First-principles data

With r2SCAN+rVV10+SOC, we obtain for monoclinic Sn$_2$ZrS$_2$Se$_4$ in C2/m (at 2 GPa) a volume of 23.8 Å³ per atom. With LDA, we obtain for tetragonal BiSc$_2$O$_2$ in I4/mmm a volume of 16.2 Å³ per atom. Calculations on hexagonal Zr$_2$Se in P6$_3$/mmc (+1% biaxial strain in the (11-20) plane) with TM yield a volume of 21.7 Å³ per atom. When unstrained Zr2Se (Pnnm) is measured, the volume is 19.91 Å³/atom (diffraction). Calculations on KPbIrH6 in P3m1 with PBEsol yield a volume of 12.8 Å³ per atom.